First-principles data

HSE06 gives triclinic CuWO4 (single point on the r2SCAN geometry) a calculated electronic band gap of 3.53 eV. Measurements on it find a band gap of 2.3 eV (triclinic, wolframite-related, 300 K, optical absorption).